DFT results

At the GGA-PBE level, Mg4As2BrCl [P2/m] shows a bulk modulus K of 47 GPa.

According to MACE-MPA-0+D3(BJ) (machine-learned potential), ordered InSe$_{0.75}$S$_{0.25}$ [No. 156] has a lowest optical-branch frequency at the BZ center (negative for an imaginary mode) of 19.62 cm^-1.

According to GGA-PBE, rock-salt ZrAs has an average volume per atom of 20 Å³ per atom. Experimentally, ZrAs (P63/mmc) has a volume of 20.16 Å³/atom (diffraction).

At the SevenNet-0+D3(BJ) (machine-learned potential) level, ScPb$_{2}$TaO$_{6}$ [No. 38] shows a G$_{VRH}$ of 46.69 GPa and an isotropic Young's modulus in the Voigt–Reuss–Hill (VRH) scheme of 123.0 GPa.

According to GGA-PBEsol, PtNi$_{3}$Ge$_{4}$ [No. 6] has an E$_{f}$ of -0.4 eV/atom.

According to HSE, CuAlCr$_{4}$S$_{8}$ [No. 216] (biaxial ε$_{∥}$ = +2%, (111) plane) has a magnetic moment per atom of 0.9 μ_B/atom.

According to r²SCAN, SnSiC2 [P3m1] (P3m1 order with 25% unlike pairs) has a calculated VBM–CBM gap of 1.5 eV.

At the PET-MAD-S 1.6 (machine-learned potential) level, In$_{4}$PAsSb$_{2}$ [No. 156] (remark: without LO-TO splitting) shows a highest phonon wavenumber at q = 0 (without LO–TO splitting) of 302 cm^-1.

According to GGA-PBE, MoCo [No. 166] (remark: not the ground state) has a ħω_p,c of 6.445 eV, a direction-averaged ρλ of 4.718 10⁻¹⁶ Ω m², a bulk resistivity × MFP, basal plane of 4.146 10⁻¹⁶ Ω m² and a product of resistivity and electron mean free path along the c direction of 6.520 10⁻¹⁶ Ω m².

According to GGA-PBE, Ti$_{2}$TaWN$_{4}$ [No. 156] (biaxial ε$_{∥}$ = +3%, (0001) plane) has a calculated VBM–CBM gap of 0.0 eV.

According to DFT-LDA, HfZrTiN$_{3}$ [No. 44] has an electronic DOS in a window of about ±0.2 eV centered on the Fermi energy of 0.377 states/eV per atom.

At the GGA-PBE level, Ga$_{6}$SbPS$_{4}$ [No. 12] shows an electronic DOS in a window of about ±0.4 eV centered on the Fermi energy of 0.279 states/eV per atom.

According to GGA-PBEsol, Nb$_{3}$VSe$_{6}$ [No. 182] has a unit cell dimension a of 5.965 Å, a c-axis length of 12.57 Å, a ρ of 6.889 g/cc and a nearest-neighbor distance averaged over all atoms of 2.525 Å.

At the GGA-PBEsol level, MnFe3 [Pm-3m] (+1.5% biaxial strain in the (001) plane, other dimensions held) (remark: doubtful) shows a lowest optical-branch frequency at the BZ center (negative for an imaginary mode) of 122.0 cm^-1.

At the r²SCAN level, Cd$_{2}$SnGeAs$_{4}$ [No. 1] shows an average volume per atom of 27 Å³ per atom.

At the GGA-PBE level, NaYAsBr [No. 160] (biaxially strained by +2% in the (0001) plane, cell otherwise fixed) shows a calculated lowest direct bandgap of 2.245 eV.

At the PW91 level, CsLaTi$_{2}$S$_{6}$ [No. 187] (at p = 4.5 GPa) shows a calculated VBM–CBM gap of 0.0 eV.

At the r²SCAN level, GeY$_{2}$O$_{4}$ [No. 139] shows an E$_{f}$ of -2.4 eV/atom.

According to PET-OMat-S (machine-learned potential), PdPt$_{3}$Ge$_{4}$ [No. 6] has a bulk modulus K of 137 GPa.

At the r²SCAN level, Fe2PtNi5 [P4/mmm] (remark: doubtful: it includes the strain energy of another functional's geometry) shows an E$_{f}$ of -0.2 eV/atom.

At the GGA-PBEsol level, LaPt2GeSn [Pmm2] (+3% uniaxial strain along [001]) shows a maximum first-shell Ge–neighbour separation r$_{max}$ of 2.622 Å.

According to r²SCAN, Cd$_{2}$Bi [No. 191] (remark: doubtful: it includes the strain energy of another functional's geometry) has an E$_{f}$ of 0.2 eV/atom.

At the PET-MAD-S 1.6 (machine-learned potential) level, ordered Zr$_{0.5}$Hf$_{0.5}$Ge [No. 59] shows a highest Γ-point phonon frequency of the simulation cell of 240.7 cm^-1.

At the GGA-PBEsol level, fluorite-type ScH$_{2}$ (biaxial ε$_{∥}$ = +1%, (001) plane) shows an electronic DOS in a window of about ±0.2 eV centered on the Fermi energy of 0.237 states/eV per atom, a ⟨v$_{F}$⟩ of 5.606 10⁵ m/s, an E$_{strain}$ of 0.929 meV atom⁻¹ and a mean in-plane stress (negative in compression) of 1.862 GPa.